DFT results

1. Ga2PN (space group P-4m2): PBEsol cell volume per atom 15.4 A^3/atom
2. ZrHfC2 (space group P4/mmm): PBE cell volume per atom 12.8 A^3/atom
3. HfSnSi2O8 (space group I-4m2), -1.2% (001) biaxial strain: PBEsol cell volume per atom 10.5 A^3/atom
4. TaMoCuAl5 (space group P4/mmm), -3% (001) biaxial strain: SevenNet-0 (machine-learned potential) cell volume per atom 14.7 A^3/atom
5. VMnAl2B2 (space group Amm2): PET-OMat-S (machine-learned potential) cell volume per atom 10.6 A^3/atom
6. WMo3 (space group Cmmm): SevenNet-l3i5 (machine-learned potential) cell volume per atom 16.0 A^3/atom
7. half-Heusler NbRuSb (space group F-43m): rVV10 cell volume per atom 20.4 A^3/atom
8. PtGe (space group F-43m): SevenNet-0 (machine-learned potential) cell volume per atom 22.2 A^3/atom; vs expt.: PtGe (Pnma): volume = 16.08 Å³/atom (diffraction)
9. B2NAs (space group C2/m): rVV10 cell volume per atom 11.3 A^3/atom
10. half-Heusler TiPtGe (space group F-43m), +0.8% uniaxial strain along [001]: PBEsol cell volume per atom 17.3 A^3/atom
11. Ga5P2As3 (space group R3m): SevenNet-l3i5 (machine-learned potential) cell volume per atom 22.4 A^3/atom
12. In2WO6 (space group P42/mnm), -1% biaxial strain in the (001) plane: PBE cell volume per atom 12.6 A^3/atom
13. CdZn2Te3 (space group P3m1), ε_[1-100] = +2%, uniaxial: PET-MAD-S 1.6 (machine-learned potential) cell volume per atom 30.9 A^3/atom
14. Ge3Si13 (space group Cm), ε_[100] = -2%, uniaxial: PBE cell volume per atom 20.8 A^3/atom
15. ScNbAs2 (space group P-6m2), at 5 GPa: PBEsol cell volume per atom 17.9 A^3/atom
16. LiMg2Pt (space group Fm-3m): PET-OMAD-S (machine-learned potential) cell volume per atom 16.1 A^3/atom